Computed values

Compound & Space group & Case & Method & Remark & Result & lab value \\
\hline
zincblende Si0.5Ge0.5 & - & +1.2% equibiaxial strain in (110) & DFT-PBEsol & - & E(ε) − E(0) 3.450 meV atom⁻¹; average in-plane stress (tensile positive) 2.177 GPa & - \\
niobium monophosphide & I41md, no. 109 & +1.6% uniaxial deformation along [110] & DFT-r2SCAN & - & volume 16.1 A^3/atom & - \\
Co1 Nb1 Rh1 Ru1 & Pmmm, no. 47 & +3% equibiaxial strain in (001) & PET-OMat-S (machine-learned potential) & - & volume 14.4 A^3/atom & - \\
BaSrTiSnO6 & I-4 & - & DFT-r2SCAN & - & effective mass of electrons 0.61 m_0 & - \\
RbF & Fm-3m & - & DFT-PBE & - & calculated bandgap energy 6.10 eV & band gap 10.3 eV (rock salt, mostly low-temperature values) \\
F18 Li6 Ni1 V2 & C2/m, no. 12 & - & DFT-r2SCAN & - & net spin moment 0.10 μ_B/atom & - \\
ordered Ge0.5Si0.5O2 & I-4, no. 82 & - & rigid-ion Morse (force field) & doubtful & Hill shear modulus 41.09 GPa; VRH Young's modulus 110.9 GPa; elastic stiffness constant C11 193.2 GPa; elastic stiffness constant C12 67.91 GPa; elastic stiffness constant C13 108.8 GPa; elastic stiffness constant C33 152.3 GPa & - \\
ordered KCl0.75Br0.25 & R-3m, no. 166 & - & DFT-PBEsol & - & elastic stiffness constant C13 13.53 GPa; elastic stiffness constant C33 25.69 GPa; elastic stiffness constant C44 13.85 GPa & - \\
magnesite (MgCO3) & R-3c & - & MACE-MPA-0 (machine-learned potential) & - & lowest optical phonon frequency at Γ (imaginary shown as negative) 190.3 1/cm & - \\
ordered Al0.5Ga0.5P & P-4m2, no. 115 & - & GFN1-xTB (tight binding) & - & volume 21.9 A^3/atom & - \\
GeSSe & - & sheet, -1.2% uniaxial strain in its plane, at right angles to a shortest lattice vector & DFT-PBE & without LO-TO splitting & top zone-centre optical mode 355 1/cm & - \\
NiZn5O6 & P3m1 & -2% biaxial strain in the (0001) plane & rigid-ion Morse (force field) & - & E(ε) − E(0) 5.800 meV atom⁻¹; average in-plane stress (tensile positive) -4.107 GPa & - \\
Ge1 Ni1 Pd1 Si1 & P4mm, no. 99 & - & DFT-r2SCAN & doubtful: it includes the strain energy of another functional's geometry & formation enthalpy -0.27 eV/atom & - \\
ordered Cd0.5Zn0.5S0.75Se0.25 & P3m1, no. 156 & - & PET-OMat-S (machine-learned potential) & - & volume 24.0 A^3/atom & - \\
theta-tantalum(III) nitride & - & -0.5% equibiaxial strain in (0001) & DFT-PBE & - & mean density of states in a window of roughly ±0.2 eV centred on EF 0.033 states/eV per atom; E(ε) − E(0) 1.548 meV atom⁻¹; average in-plane stress (tensile positive) -4.013 GPa & - \\
ordered In0.25Ga0.75As0.5Sb0.5 & Pm, no. 6 & +3.38% [001]/[010] shear strain & DFT-PBE & - & mean nearest-neighbour (NN) spacing 2.586 Å; minimum distance from Ga to its nearest neighbors 2.531 Å; longest Ga–X distance (X = first-shell neighbor) 2.714 Å & - \\
Ge1 O4 Ti1 & F-43m, no. 216 & - & DFT-PBEsol & - & static dielectric constant κ 5.1 & - \\
O4 Sn3 Zn1 & I4mm, no. 107 & - & MACE-MPA-0+D3(BJ) (machine-learned potential) & - & lowest optical phonon frequency at Γ (imaginary shown as negative) 77.05 1/cm & - \\
ordered Sc0.25Ga0.25Al0.5N & Pm, no. 6 & -1.6% equibiaxial strain in (001) & DFT (LDA) & doubtful & reciprocal of the direction-averaged inverse hole effective mass 1.361 m_0 & - \\
cobalt diantimonide & Pnnm, no. 58 & +1% uniaxial deformation along [010] & DFT-PBE & - & mean density of states in a window of roughly ±0.2 eV centred on EF 0.313 states/eV per atom & - \\
C54 TiSi2 & Fddd & at 12 GPa & SevenNet-l3i5 (machine-learned potential) & - & volume 13.2 A^3/atom & TiSi2 (Fddd) at ambient pressure: volume 14.14 Å³/atom (diffraction) \\
OsGe & P213 & - & PET-OMAD-S+D3(BJ) (machine-learned potential) & - & lowest optical phonon frequency at Γ (imaginary shown as negative) 87.35 1/cm & - \\
O8 Ti1 V3 & Pmm2, no. 25 & - & PW91 & doubtful: it includes the strain energy of another functional's geometry & formation enthalpy -2.59 eV/atom & - \\
Ge1 Si1 W1 & Cmcm, no. 63 & - & DFT-PBE & doubtful & mean density of states in a window of roughly ±0.2 eV centred on EF 0.177 states/eV per atom & - \\
Janus SnSSe & P3m1, no. 156 & +2.4% uniaxial deformation along [11-20] & PBE+D3 & - & effective mass of electrons 0.36 m_0 & - \\
Si & Ia-3 & - & DFT-PBEsol & - & volume 18.0 A^3/atom & volume 18.26 Å³/atom (diffraction) \\
ordered Cd0.5Hg0.5S0.5Te0.5 & P3m1, no. 156 & +1.6% equibiaxial strain in (0001) & DFT-PBEsol & - & E(ε) − E(0) 3.305 meV atom⁻¹; average in-plane stress (tensile positive) 1.176 GPa & - \\
Ga1 N3 Sc1 Y1 & Cmmm, no. 65 & - & DFT-PBEsol & - & ρ 5.705 g/cm3; mean nearest-neighbour (NN) spacing 2.162 Å; unit-cell edge length a 4.618 Å; unit-cell parameter b 13.44 Å; cell parameter along the c axis 4.607 Å; mean distance d_avg of the 6 nearest atoms from the Ga site 2.257 Å & - \\
C1 Ge7 & P3m1, no. 156 & +0.8% equibiaxial strain in (0001) & DFT-PBE & doubtful: the k-mesh, or the interpolation on it, may be too coarse & mean density of states in a window of roughly ±0.2 eV centred on EF 0.087 states/eV per atom & - \\
Ga1 Si3 & Fm-3m, no. 225 & - & DFT-PBE & - & ρ 4.082 g/cm3; mean nearest-neighbour (NN) spacing 2.730 Å; unit-cell edge length a 6.304 Å; mean distance d_avg of the 8 nearest atoms from the Si site 2.730 Å & - \\
Bi3 Ge1 S7 Sb1 & P3m1, no. 156 & -3% equibiaxial strain in (0001) & rev-vdW-DF2 & - & reciprocal of the direction-averaged inverse hole effective mass 0.440 m_0; E(ε) − E(0) 15.22 meV atom⁻¹; average in-plane stress (tensile positive) -3.315 GPa & - \\
YNi2B2C & I4/mmm & -3% uniaxial strain along [001], other dimensions held & MACE-MPA-0 (machine-learned potential) & - & E(ε) − E(0) 9.511 meV atom⁻¹; σ (uniaxial, tension positive) -9.678 GPa & - \\